{"compound": "CSn", "space_group": "No. 194", "method": "rev-vdW-DF2", "volume [Å³ per atom]": 21}
{"compound": "AlC2Hf", "space_group": "No. 123", "method": "TPSS", "volume [Å³ per atom]": 11}
{"compound": "Mo2P5Re2Ta", "space_group": "No. 38", "system": "pressure: 2.5 GPa", "method": "DFT-LDA", "volume [Å³ per atom]": 14}
{"compound": "rutile MnF2", "space_group": "P42/mnm", "system": "+1.2% biaxial strain in the (001) plane", "method": "PW91", "remark": "not the ground state", "volume [Å³ per atom]": 13, "measured": "unstrained MnF2 (P42/mnm): volume 13.10 Å³/atom (diffraction)"}
{"compound": "SiO2", "space_group": "P6322", "system": "at 4 GPa", "method": "MACE-MPA-0 (machine-learned potential)", "volume [Å³ per atom]": 15, "measured": "SiO2 (P3121) at ambient pressure: volume 12.58 Å³/atom (diffraction)"}
{"compound": "rock salt CdTe", "space_group": "No. 225", "system": "ε_biax = +0.5% in the (001) plane", "method": "r2SCAN meta-GGA", "volume [Å³ per atom]": 28, "measured": "unstrained CdTe (F-43m): volume 34.01 Å³/atom (diffraction)"}
{"compound": "PdNiGe", "space_group": "P3m1", "method": "PET-OMat-S (machine-learned potential)", "volume [Å³ per atom]": 14}
{"compound": "MoP5V4", "space_group": "No. 166", "system": "pressure: 8 GPa", "method": "DFT (PBEsol)", "volume [Å³ per atom]": 13}
{"compound": "NiRuSi4", "space_group": "No. 166", "system": "pressure: 10 GPa", "method": "DFT (PBEsol)", "volume [Å³ per atom]": 13}
{"compound": "AuCuNi4Sn2", "space_group": "No. 166", "method": "PET-OMat-S (machine-learned potential)", "volume [Å³ per atom]": 14}
{"compound": "Ir2NiPdSi4", "space_group": "No. 6", "method": "r2SCAN meta-GGA", "volume [Å³ per atom]": 14}
{"compound": "CHfNW", "space_group": "No. 160", "system": "pressure: 10 GPa", "method": "MACE-MPA-0 (machine-learned potential)", "volume [Å³ per atom]": 11}